First-principles data

tetragonal O₃Sc₂ (P-42₁c, #114) by PET-MAD-S 1.6+D3(BJ) (machine-learned potential) -> volume 14.1 Å³/atom [experiment: O3Sc2 (Ia-3): volume 11.92 Å³/atom (diffraction)]